First-principles data

Calculations on Sr2RuBO6 (Fm-3m) with HSE12s (remark: not the ground state) yield a maximum local spin moment of 1.814 μ_B.

Calculations on Mg3Mn2HgS6 (P3m1) with TASK (remark: not the ground state) yield a maximum local spin moment of 4.552 μ_B.

With DFT (r2SCAN), we obtain for NiWO4 (P2/c) (+2% biaxial strain in the (001) plane) (remark: not the ground state) a maximum local spin moment of 1.688 μ_B, a strain-induced change in total energy of 7.465 meV per atom and an average of the two in-plane principal stresses (tension taken as positive) of 5.475 GPa. When unstrained NiWO4 (P2/c) is measured, the ordered moment is 2.25 μB (single crystal, for Ni, single-crystal neutron diffraction).

With PBEsol+U, we obtain for ZnCrF6 (R-3) (+1.2% uniaxial strain along [0001]) a maximum local spin moment of 1.992 μ_B.

Calculations on rubidium tetrachloromanganate(II) (I4/mmm) with r2SCAN+rVV10 yield a maximum local spin moment of 4.531 μ_B. As measured, it has an ordered moment of 4.4 μB (tetragonal, for Mn, 4.2 K).

With DFT-PBEsol, we obtain for SrFe2O6 (P-31m) (on the lattice of SrRu2O6) a maximum local spin moment of 2.306 μ_B.

Calculations on Cs2MoF5 (P4/mmm) with r2SCAN+D3(BJ)-ATM (remark: not the ground state) yield a maximum local spin moment of 1.942 μ_B.

Calculations on BaSrCrTaO6 (F-43m) (at 6 GPa) with mTASK (remark: not the ground state) yield a maximum local spin moment of 3.002 μ_B.

Calculations on nickel oxide (R-3m) (-3% uniaxial strain along [1-100], other dimensions held) with r2SCANh yield a maximum local spin moment of 1.662 μ_B, a strain-induced change in total energy of 9.743 meV per atom and a uniaxial stress (tension positive) of -11.85 GPa. When unstrained NiO (NaCl type, rhombohedrally distorted, R-3m) is measured, the ordered moment is 1.8 μB (for Ni).

With HISS, we obtain for Na2RuI6 (R-3) a maximum local spin moment of 1.954 μ_B.

Calculations on Ba2LaRuO6 (P-1) (at 4 GPa) with AM05 (remark: not the ground state) yield a maximum local spin moment of 1.931 μ_B. In experiments on Ba2LaRuO6 (P-1) at ambient pressure, the ordered moment is 1.96 μB (powder, for Ru, neutron diffraction).

Calculations on CoC2N2S2 (P-1) with LDA+U yield a maximum local spin moment of 2.415 μ_B. Experimentally, CoC2N2S2 (C2/m) has an ordered moment of 3.018 μB (for Co, 1.5 K, powder neutron diffraction).